DFT results

compound  symmetry  case  theory  result  lab value
CdLaLiSb2  Pmmm  -  LDA  volume 24.4 A^3/atom  -
Bi4Ni3  C2/m  +3% biaxial strain in the (001) plane  PBE  lattice parameter along the a axis 13.41 Å; unit-cell edge length b 4.311 Å; lattice constant c 5.551 Å; density ρ 10.89 g/cm3; mean NN distance 2.752 Å; shortest bond length from Bi to its first coordination sphere 2.742 Å  -
BiSbS3  -  ultrathin sheet  HSEsol  IP 6.40 eV  -
alpha-GeTe  -  -1.5% biaxial strain in the (0001) plane  PBEsol  volume 25.8 A^3/atom  unstrained GeTe (Fm-3m): volume 26.81 Å³/atom (diffraction)